Compound; Space group; Case; Theory; Remark; Result; measured
Sr2Ca3P4; P21/c; holes; HSE06+SOC; -; "Seebeck coefficient at 600 K (doping 1e+18 per cm³) 692 μV/K; Seebeck coefficient at 600 K (doping 1e+19 per cm³) 494 μV/K; Seebeck coefficient at 600 K (doping 1e+20 per cm³) 300 μV/K; Seebeck coefficient at 600 K (doping 1e+21 per cm³) 123 μV/K"; -
half-Heusler ScPtBi; -; electrons; r²SCAN+SOC; The undoped crystal's own electrons and holes change the coefficient by 10 μV/K or more up to 10¹⁹ per cm³ at 300 K, up to 10²⁰ at 600 K and up to 10²⁰ at 900 K, and the second set's often at heavier doping and lower temperature too. Those values hang on the gap, and on giving electrons and holes the same relaxation time. HSE06 gives these bands no gap; "Seebeck coefficient at 300 K (doping 1e+18 per cm³) -9 μV/K; Seebeck coefficient at 300 K (doping 1e+19 per cm³) -94 μV/K; Seebeck coefficient at 300 K (doping 1e+20 per cm³) -68 μV/K; Seebeck coefficient at 300 K (doping 1e+21 per cm³) -48 μV/K"; -
t-HfO2; -; -; DFT-r2SCAN; -; "highest phonon frequency 733 cm-1; highest longitudinal phonon frequency at gamma 724 cm-1; mean phonon frequency 358 cm-1; Debye temperature of the mean phonon frequency 687 K; widest phonon gap 0 cm-1; zero point energy 66.6 meV/atom"; HfO2 (P21/c): Debye temperature = 484 K (polycrystal, from elastic constants, from sonic-resonance elastic moduli)
PrRhO3; Pnma; at 600 K; DFT-r2SCAN; -; "lattice thermal conductivity (a) 3.7 W/(m K); lattice thermal conductivity (b) 3.3 W/(m K); lattice thermal conductivity (c) 3.5 W/(m K)"; -